Computed values

With PBE, we obtain for Ge2Y2Te5 (P-3m1) (+1.5% biaxial strain in the (0001) plane, other dimensions held) a calculated bandgap of 0.84 eV.
With LDA, we obtain for Co12 Ta1 Ti1 W2 (Amm2, No. 38) (+1.5% isotropic strain within the (001) plane) a calculated bandgap of 0.00 eV.
Experimentally, Si0.5Ge0.5 (alloy, amorphous) has an optical gap of 1.43 eV (film, hydrogenated a-Si,Ge:H, about 50 at.% Ge, magnetron sputtered, Tauc plot). With rVV10, we obtain for Ge1 Si1 (P3m1, No. 156) a calculated bandgap of 0.49 eV.
With GLLB-SC, we obtain for Al1 P1 S4 (I222, No. 23) (+2.4% (001) biaxial strain, out-of-plane dimension fixed) a calculated bandgap of 4.49 eV.
With LDA, we obtain for Hg1 Mg5 Te6 (P3m1, No. 156) a calculated bandgap of 0.87 eV.
As measured, unstrained AlN (P63mc) has a band gap of 5.9 eV. Calculations on wurtzite AlN (P63mc, No. 186) (+3.6% isotropic strain within the (0001) plane) with HSE06@PBE yield a calculated bandgap of 4.77 eV.
Calculations on Ag1 Cu1 Pd1 Sb1 (P3m1, No. 156) with PBEsol yield a calculated bandgap of 0.00 eV.
Calculations on a 2D sheet of Cu1 O2 Sn1 (under an in-plane biaxial strain of +0.75%) with r2SCAN yield a calculated bandgap of 0.00 eV.
With optB88-vdW, we obtain for InGaAlAs3 (Imm2) (+3% biaxial strain in the (100) plane, other dimensions held) a calculated bandgap of 0.00 eV.
With PBEsol, we obtain for Zr3Ge3N8 (R3) a calculated bandgap of 2.21 eV.
Calculations on C2 Hf1 N2 Ta3 (P3m1, No. 156) (-2.4% strain along [0001], no Poisson relaxation) with PBE yield a calculated bandgap of 0.00 eV.
With GW (G0W0@PBE), we obtain for Mg1 S1 Se1 Zn1 (P3m1, No. 156) a calculated bandgap of 3.14 eV.
With LDA (VWN), we obtain for Br1 Ca2 Cl5 Rb2 (Cmmm, No. 65) (lattice fixed to that of Cs2Ca2Cl5Br) a calculated bandgap of 4.32 eV.
Calculations on F1 N1 Nb1 (Cmmm, No. 65) with optB88-vdW yield a calculated bandgap of 0.00 eV.
With PBE0, we obtain for Hf1 O6 Si2 (C222, No. 21) a calculated bandgap of 7.27 eV.
In the lab, unstrained PtAl (P213) shows a band gap of 0 eV (a metal, no gap). With PBE, we obtain for B2 PtAl (Pm-3m) (-1.5% biaxial strain in the (001) plane) a calculated bandgap of 0.00 eV.